[DFT (r2SCAN)] CoNa5O2Se in P4/mmm, No. 123: largest spin magnetic moment in an atom-centered sphere = 1.69 μB
[r²SCAN+U] Ni3Li2TeO8 in C2/m, No. 12: largest spin magnetic moment in an atom-centered sphere = 1.65 μB
[DFT (r2SCAN)] Ti4BBi in P21/m, No. 11: largest spin magnetic moment in an atom-centered sphere = 0.58 μB
[DFT (r2SCAN)] GdOHS in P21/m, No. 11: largest spin magnetic moment in an atom-centered sphere = 6.89 μB
[DFT (r2SCAN)] lanthanum manganese rhodium phosphide La2MnRh3P4 in P-4m2, No. 115: largest spin magnetic moment in an atom-centered sphere = 3.63 μB
[r²SCAN+U+rVV10] C4H6Mn2O6 in P21/c: largest spin magnetic moment in an atom-centered sphere = 4.25 μB, mean spin splitting ⟨ΔE_s⟩ of the filled bands (topmost 1 eV) = 0.020 eV, splitting between spin-up and spin-down bands averaged over the bottom 1 eV of empty states = 0.025 eV, min E(other magnetic orders) − min E(altermagnetic orders) = 0.0 meV per magnetic atom
[r²SCAN+rVV10] Rb2LiCmI6 in Fm-3m, No. 225: largest spin magnetic moment in an atom-centered sphere = 6.80 μB
[DFT (r2SCAN)] MnRhIr2 in I4/mmm: largest spin magnetic moment in an atom-centered sphere = 3.57 μB
[DFT (r2SCAN)] CoMnCe2Sb2O2 in Pm, No. 6: largest spin magnetic moment in an atom-centered sphere = 3.86 μB
[r²SCAN+rVV10] francium lithium manganese selenide FrLiMnSe2 in I-4m2, No. 119: largest spin magnetic moment in an atom-centered sphere = 4.21 μB
[DFT (r2SCAN)] GdS in Fm-3m: largest spin magnetic moment in an atom-centered sphere = 7.03 μB
[DFT (r2SCAN)] GdFe5P3 in Pnma: largest spin magnetic moment in an atom-centered sphere = 7.02 μB, mean spin splitting ⟨ΔE_s⟩ of the filled bands (topmost 1 eV) = 0.023 eV, splitting between spin-up and spin-down bands averaged over the bottom 1 eV of empty states = 0.015 eV, min E(other magnetic orders) − min E(altermagnetic orders) = 31 meV per magnetic atom
[r²SCAN+U] Li2VCl4 in Cmmm: largest spin magnetic moment in an atom-centered sphere = 2.49 μB
[r²SCAN+U+rVV10] lead manganese indium iodide PbMnIn2I6 in R3, No. 146: largest spin magnetic moment in an atom-centered sphere = 4.60 μB
[DFT (r2SCAN)] CaCoTa2N4 in Cmcm: largest spin magnetic moment in an atom-centered sphere = 1.53 μB
[r²SCAN+U] FeTiO3 in P1: largest spin magnetic moment in an atom-centered sphere = 3.42 μB [expt.: FeTiO3 (R-3): ordered moment 4 μB (for Fe, approximate, neutron diffraction)]
[r²SCAN+U] LiFeGe2O6 in C2/c: largest spin magnetic moment in an atom-centered sphere = 3.98 μB [expt.: LiFeGe2O6 (P21/c): ordered moment 4.48 μB (for Fe, at 1.5 K, by neutron diffraction)]
[DFT (r2SCAN)] FeIr intermetallic in I41/amd, No. 141: largest spin magnetic moment in an atom-centered sphere = 3.05 μB
[r²SCAN+U+rVV10] CrN2H6F3 in C2/m, No. 12: largest spin magnetic moment in an atom-centered sphere = 2.38 μB
[DFT (r2SCAN)] YSc2Cu intermetallic in Pnma, No. 62: largest spin magnetic moment in an atom-centered sphere = 0.20 μB, mean spin splitting ⟨ΔE_s⟩ of the filled bands (topmost 1 eV) = 0.030 eV, splitting between spin-up and spin-down bands averaged over the bottom 1 eV of empty states = 0.028 eV, min E(other magnetic orders) − min E(altermagnetic orders) = 4.1 meV per magnetic atom
[DFT (r2SCAN)] niobium manganese iron boride Nb2MnFe5B2 in P4/mbm, No. 127: largest spin magnetic moment in an atom-centered sphere = 2.78 μB, mean spin splitting ⟨ΔE_s⟩ of the filled bands (topmost 1 eV) = 0.022 eV, splitting between spin-up and spin-down bands averaged over the bottom 1 eV of empty states = 0.029 eV, min E(other magnetic orders) − min E(altermagnetic orders) = 0.3 meV per magnetic atom
[DFT (r2SCAN)] hafnium manganese silicide Hf3Mn2Si4 in C2/m, No. 12: largest spin magnetic moment in an atom-centered sphere = 2.47 μB
[r²SCAN+U] Co2SeO3F2 in Pnma, No. 62: largest spin magnetic moment in an atom-centered sphere = 2.63 μB, min E(other magnetic orders) − min E(altermagnetic orders) = -1.8 meV per magnetic atom
[DFT (r2SCAN)] ScCoRuIn intermetallic in F-43m, No. 216: largest spin magnetic moment in an atom-centered sphere = 1.39 μB